Computed values

1. ilmenite-type LiNbO3 (space group R-3): r2SCAN lattice constant a 5.209 Å, lattice constant c 14.22 Å [experiment: a = 5.212, c = 14.356 Å (powder, Powder X-ray Rietveld refinement)]
2. tetragonal FeMnLaSi₂(100) slab (space group I4̄m2), film 7.9 angstroms in thickness: MGGAC density of states within about 0.2 eV of the Fermi level 0.563 states/eV per atom, spin polarisation near the Fermi level 1.70 %, largest spin moment on one atom 3.754 μB
3. trigonal ZnS (space group P3m1), As_{Zn} (site 1 of 8), on 1 of 24 sublattice sites: HSE06 calculated widest gap near the Fermi level 1.391 eV, net spin moment of the cell 1 μB, largest spin moment on one atom 0.333 μB [experiment: undoped ZnS (zinc-blende, F-43m): band gap 3.67 eV (298 K, direct, optical absorption)]
4. tetragonal CuPd₂Ta(100) slab (space group I4/mmm), film 5.8 angstroms in thickness: r2SCAN surface energy 2.37 J/m²